Calculated properties

Calculations on a bismuth dopant on an iron site in FeLa2LiO6 (space group R-3) (1 of 4 replaced) with r2SCAN meta-GGA (remark: not the ground state; doubtful) yield a substitution energy of 2.8 eV.
With r2SCAN+rVV10, we obtain for a neutral bismuth vacancy (site 2 of 3) in Fe4Bi3LaO12 (space group Pm) (cell size N_atoms = 40) a total magnetic moment per cell of 37 μ_B and a maximum atom-resolved spin moment of 3.833 μ_B.
Calculations on a sheet of Ga2Te5 with N12 yield an electron affinity χ of 3.7 eV.
With DFT (PBEsol), we obtain for Y substituting for La (site 2 of 2) in La5GaTe8 (space group I-4) (1 in 10) a substitution energy of 0.6 eV.
Measurements on PdSeO3 (P21/m) find a volume of 15.14 Å³/atom (193 K, diffraction). With rVV10, we obtain for PdSeO3 (space group C2/m) a cell volume per atom of 15 A^3/atom.
With r2SCAN+D3(BJ), we obtain for a gallium dopant on a platinum site (site 1 of 2) in Pt4TiSe10 (space group P-3m1) (1 of 12 replaced) a substitution energy of -0.2 eV.
With DFT (PBEsol), we obtain for Ga4SrBaTe8 (space group C222) a cell volume per atom of 33 A^3/atom.
With vdW-DF-C09, we obtain for Ni2CoPtSi2 (space group P4mm) a cell volume per atom of 12 A^3/atom.
With AM05, we obtain for Al2CoLaMg (space group P4/mmm) (remark: doubtful: the average over energy may be far from the value at the Fermi level itself, and can even change the other way) an electronic DOS in a window of about ±0.4 eV centered on the Fermi energy of 0.418 states/eV per atom.
Calculations on neutral interstitial silver in RuAgKF6 (space group P312) (supercell size: 27 atoms, reference: pure elements) with MACE-MPA-0+D3(BJ) (machine-learned potential) yield a formation energy E_f of 1.0 eV.
With DFT (PBEsol), we obtain for an arsenic dopant on an oxygen site (3-fold site) in AlIn2ScO6 (space group C2/m) (1 of 24 replaced) (remark: doubtful) a computed maximum gap around the Fermi energy of 0.405 eV.
With DFT (PBEsol), we obtain for a vanadium dopant on a silver site in InAgSe2 (space group R-3m) (1 of 7 replaced) (remark: doubtful: the moment doesn't fit the electron count, so bands are partly filled on this k-mesh) a computed highest occupied to lowest unoccupied eigenvalue gap of 0.000 eV.
With SCAN+rVV10, we obtain for Be substituting for Si in beta-MoSi2 (space group P6222) (1 in 18) a computed maximum gap around the Fermi energy of 0.218 eV and a computed highest occupied to lowest unoccupied eigenvalue gap of 0.000 eV.
Calculations on a free-standing 2D crystal of Mo2SeTe3 (space group Cm) (3 monolayers) with DFT-LDA (remark: doubtful) yield an IP of 5.4 eV.
With r2SCAN+rVV10, we obtain for As3Se4 (space group R-3m) a cell volume per atom of 23 A^3/atom.
With DFT-LDA, we obtain for the (11-20) surface of Ga3AlPAs3 (space group P3m1) (9.9 Å film) an electron affinity χ of 4.2 eV.
With HSE06 hybrid DFT, we obtain for the neutral hydrogen interstitial in GaPd2Sr (space group P6_3/mmc) (cell size N_atoms = 32) an electronic DOS in a window of about ±0.4 eV centered on the Fermi energy of 0.361 states/eV per atom.
Calculations on InZr4Sc (space group Cmmm) with DFT (PBEsol) yield a cell volume per atom of 22 A^3/atom.
Calculations on GdLiS2 (space group R-3m) with B3LYP yield a magnetization M of 1.8 μB per atom.
Calculations on Al2SrH2(11-20) (space group P-3m1) (6.8-Å-thick slab) with vdW-DF2 yield an electronic DOS in a window of about ±0.2 eV centered on the Fermi energy of 0.502 states/eV per atom.
With r2SCAN+SOC, we obtain for SnGe(10-10) (space group P6_3/mmc) (slab thickness 11.2 Å, H-passivated) an IP of 4.5 eV.
Experimentally, undoped CaF2 (Fm-3m) has a band gap of 12.0 eV. Calculations on an oxygen dopant on a fluorine site in fluorite CaF2 (3.12% O substitution) with DFT (PBEsol) (remark: doubtful: the cell's symmetry or starting geometry may have kept it from a lower structure) yield a computed maximum gap around the Fermi energy of 5.881 eV and a computed highest occupied to lowest unoccupied eigenvalue gap of 0.000 eV.
Calculations on a neutral oxygen vacancy (next to 4 Li and 2 Np) in NpLi4O5 (space group I4/m) (supercell size: 30 atoms, reference: pure elements) with r2SCAN meta-GGA (remark: doubtful: it includes the strain energy of another functional's geometry) yield a formation energy E_f of 5.3 eV.
Calculations on AlNb5 (space group Cmmm) with BEEF-vdW yield an electronic DOS in a window of about ±0.2 eV centered on the Fermi energy of 0.918 states/eV per atom.